When Ca4La3Mg5Ag6Au5Te7 [P4mm] is calculated with GGA-PBEsol, the net magnetic moment is 0.0 μB per atom. When Ge5 N8 Zn2 [Pmn21, orthorhombic] (temperature: 300, mass of: Zn, mass: 9.0) is calculated with Boltzmann equation in the hybrid HSE06, with Zn's mass set to 9, the mean lattice thermal conductivity at 300 K by the Boltzmann equation in HSE06, with one element's mass changed is 73.54 W/(m K), the lattice thermal conductivity in its best direction at 300 K by the Boltzmann equation in HSE06, with one element's mass changed is 91.80 W/(m K), the lattice thermal conductivity in its worst direction at 300 K by the Boltzmann equation in HSE06, with one element's mass changed is 49.47 W/(m K), the ratio of the best direction's lattice thermal conductivity to the worst's at 300 K by the Boltzmann equation in HSE06, with one element's mass changed is 1.86, the mean lattice thermal conductivity with one isotope of each element at 300 K by the Boltzmann equation in HSE06, with one element's mass changed is 85.30 W/(m K) and the mean width of the phonons, as a share of their frequency, at 300 K by the Boltzmann equation in HSE06, with one element's mass changed is 0.24 %. We ran HSE on V2O5 (vanadium pentoxide) [P6/mmm, hexagonal] and found that its calculated least direct gap is 1.70 eV, its density is 2.62 g/cm³ and its energy above competing phases is 221 meV/atom. In the lab, V2O5 (Pmmn) shows a smallest direct gap of 2.3 eV (powder, diffuse reflectance). In the lab, V2O5 (α, Pmmn) shows a density of 3.4 g/cm³. We ran r2SCAN with the coupling to phonons on B8 Cr1 Ru3 [Pmm2, orthorhombic] (spin-orbit: if heavy) and found that its Sommerfeld coefficient γ in r2SCAN, with any correction for spin-orbit coupling is 8.87 mJ/(mol K²). We ran r2SCANh on O13 Ta2 Ti4 [C2/c, monoclinic] and found that its formation energy is -3.2 eV per atom. We ran r²SCAN on Mg1 N6 Zr4 [C2/m, monoclinic] and found that its calculated least direct gap is 0.84 eV. We ran r2SCAN+rVV10 on As1 Na1 S1 Se1 [Pm, monoclinic] and found that its volume is 23 Å³ per atom. We ran HSE on beta-lithium gallate and found that its formation energy is -2.1 eV per atom. We ran HSE on Ge1 S1 Se1 [P21/c, monoclinic] and found that its calculated band gap is 2.5 eV. When Cl4 Ga7 Hf8 N8 S2 [P-3, trigonal] is calculated with r2SCAN+rVV10, the net magnetic moment is 0.0 μB per atom. When AcN (actinium nitride) [P63mc, hexagonal] is calculated with r2SCAN, at 0 K, by one route, the spontaneous polarisation is 60.1 μC/cm². We ran r²SCAN on the Fe2 Ga1 Mn1(110) surface [Fm-3m, cubic] and found that its work function is 4.5 eV. When As4 Ga2 Mg1 Si1 [I-42m, tetragonal] is calculated with AMSET without the carriers' screening of phonons (r2SCAN's bands fitted to HSE06's, with spin-orbit coupling), the mobility of holes at 600 K by AMSET is 67 cm²/(V s), the peak power factor with holes at 600 K by AMSET is 29.6 μW/(cm K²), the Seebeck coefficient with 10¹⁹ holes per cm³ at 600 K by AMSET is 382 μV/K, the peak figure of merit with holes at 600 K for an assumed lattice is 0.87, the mobility of holes at 600 K by AMSET along the second-best axis is 63 cm²/(V s) and the rate at which polar phonons scatter holes in the pure crystal at 600 K is 43.9 per ps. When In3 Li1 Mg2 [P4/mmm, tetragonal] (spin-orbit: if heavy) is calculated with phonons alone in r2SCAN, at 300 K, the phonon-limited resistivity at 300 K in r2SCAN, with any correction for spin-orbit coupling is 7.35 μΩ cm and the mean free path of electrons at 300 K in r2SCAN, with any correction for spin-orbit coupling is 14.0 nm. We ran r²SCAN on ScIrSb [F-43m] and found that its net magnetic moment is 0.0 μB per atom. When merenskyite (palladium ditelluride) is calculated with r²SCAN, the spin polarisation of the current, negative for the minority spin is 0.00 %, the lowest plasma frequency of any direction is 5.24 eV, the highest plasma frequency of any direction is 5.75 eV, the resistivity times mean free path is 13.5 10⁻¹⁶ Ω m², the resistivity times mean free path, along the best axis is 12.9 10⁻¹⁶ Ω m² and the resistivity times mean free path, along the worst axis is 14.9 10⁻¹⁶ Ω m². When Sb1 Sc4 Te3 [Pm-3m, cubic] is calculated with r2SCAN+rVV10, the bulk modulus is 71 GPa. We ran r²SCAN on the Al1 B6 Li1 Y1(013) surface [Pmma, orthorhombic] and found that its work function is 3.7 eV. When Cu2 S1 Se3 Si1 Zn1 [Cm, monoclinic] is calculated with r²SCAN, the lattice thermal conductivity along a at 300 K by the Boltzmann equation in r2SCAN is 5.29 W/(m K), the lattice thermal conductivity along b at 300 K by the Boltzmann equation in r2SCAN is 5.22 W/(m K), the lattice thermal conductivity along c at 300 K by the Boltzmann equation in r2SCAN is 5.22 W/(m K), the free path beyond which half of the heat is carried at 300 K by the Boltzmann equation in r2SCAN is 163.9 nm, the mean lattice thermal conductivity with one isotope of each element at 300 K by the Boltzmann equation in r2SCAN is 5.33 W/(m K) and the share of the heat-carrying phonons' scattering that is by four-phonon collisions at 300 K by the Boltzmann equation in r2SCAN is 11.3 %. When the Nb3 W1(010) surface [Cmme, orthorhombic] is calculated with r²SCAN, the work function is 4.6 eV. When the H3 Ni1 Sr1(110) surface [Pm-3m, cubic] (treated as non-magnetic) is calculated with r²SCAN, the surface energy is 0.7 J/m². When Hf2ZnN [P63/mmc] is calculated with r²SCAN, the volume is 16 Å³ per atom. When Au2 Sn1 Tm2 [P42/mnm, tetragonal] is calculated with r²SCAN (remark: 4f moments left out), the net magnetic moment is 0.0 μB per atom. We ran HSE on Ir1 Nd1 Te1 [F-43m, cubic] (remark: 4f levels left out) and found that its calculated least direct gap is 0.31 eV. When Au3 Bi1 La3 Sb3 [R3m, rhombohedral] is calculated with r²SCAN (remark: without scattering by electrons; metallic, and in good metals electrons carry most of the heat; the lattice part leaves out scattering by electrons, so may be too high), the lattice thermal conductivity along a at 300 K by the Boltzmann equation in r2SCAN is 0.87 W/(m K), the lattice thermal conductivity along b at 300 K by the Boltzmann equation in r2SCAN is 0.87 W/(m K), the lattice thermal conductivity along c at 300 K by the Boltzmann equation in r2SCAN is 0.32 W/(m K), the mean lattice thermal conductivity with one isotope of each element at 300 K by the Boltzmann equation in r2SCAN is 0.69 W/(m K) and the lattice thermal conductivity in its best direction at 300 K by the Boltzmann equation in r2SCAN is 0.87 W/(m K). We ran HSE on Na3PO4 (trisodium phosphate) [Pmn21, orthorhombic] and found that its calculated band gap is 5.8 eV. When PbLuCuS3 [Pnma] (temperature: 300) is calculated with Boltzmann equation in PET-MAD, on a structure that the potential relaxed and DFT didn't, the share of the lattice thermal conductivity that is tunnelling between modes at 300 K by the Boltzmann equation in a learned potential is 33.07 %, the share of the heat-carrying phonons' scattering that is by four-phonon collisions at 300 K by the Boltzmann equation in a learned potential is 20.7 %, the free path beyond which half of the heat is carried at 300 K by the Boltzmann equation in a learned potential is 2.3 nm, the lattice thermal conductivity along a at 300 K by the Boltzmann equation in a learned potential is 0.55 W/(m K), the lattice thermal conductivity along b at 300 K by the Boltzmann equation in a learned potential is 1.03 W/(m K) and the lattice thermal conductivity along c at 300 K by the Boltzmann equation in a learned potential is 0.35 W/(m K). We ran r²SCAN on Ge4 Nd4 Pb1 Sn1 Zn12 [Pmm2, orthorhombic] and found that its bulk modulus is 77 GPa. When B6 C6 Li1 Mg1 Na2 [P312, trigonal] is calculated with GGA-PBEsol, the density is 2.33 g/cm³, the energy above competing phases is 75 meV/atom and the states at Fermi level is 0.19 per eV per atom. When PbNiMn2O6 [R-3] (double counting: following, bands: r2scan, kelvin: 600, wavelength: 633) is calculated with r2SCAN+DMFT at 600 K with no U on the anions, paramagnetic, at long wavelengths, the long-wave refractive index by DMFT is 2.42. When La1 S1 Se1 [P21/c, monoclinic] is calculated with r2SCAN+rVV10, the formation energy is -2.1 eV per atom. We ran r²SCAN on Al1 La1 O6 Si1 Sr1 [F-43m, cubic] (temperature: 300) and found that its lattice thermal conductivity along c at 300 K by the Boltzmann equation in r2SCAN is 13.16 W/(m K).